Calculated properties

MgCuZn (Imma, No. 74), ε_[100] = +1%, uniaxial by PBEsol -> atomic volume 14.8 Å3/atom
B3 AlSb by PBEsol -> atomic volume 30.2 Å3/atom; vs observed: volume 28.86 Å³/atom (diffraction)